First-principles data

crystal & space group & case & functional & volume [Å³ per atom] & measured \\
\hline
CuTiCsAs2 & I-4m2, No. 119 & spin-restricted & DFT-r2SCAN & 26 & - \\
Pt2LaSi2 & P4/nmm, No. 129 & - & DFT-r2SCAN & 18 & - \\
RhBe & Pm-3m & - & DFT-r2SCAN & 11 & - \\
K2NaLiS2O8 & P3, No. 143 & - & DFT-r2SCAN & 13 & - \\
NiK2S2 & Immm, No. 71 & - & r²SCANh & 23 & - \\
berlinite (AlPO4) & P3121 & - & DFT-r2SCAN & 13 & volume 12.88 Å³/atom (298 K, diffraction) \\
Si2B3O4N3 & P1, No. 1 & spin-restricted & DFT-r2SCAN & 11 & - \\
As2SeS2 & P2_1, No. 4 & - & r²SCAN+D4 & 26 & - \\
Cs2S2O3·H2O & C2/m & - & r²SCAN+rVV10 & 18 & - \\
CuKP & P6_3/mmc, No. 194 & - & DFT-r2SCAN & 23 & - \\
LaGeSb & Cmcm, No. 63 & - & r²SCAN+rVV10 & 27 & - \\
PdTe & R-3m, No. 166 & - & r²SCAN+rVV10 & 24 & PdTe (P63/mmc): volume 21.17 Å³/atom (diffraction) \\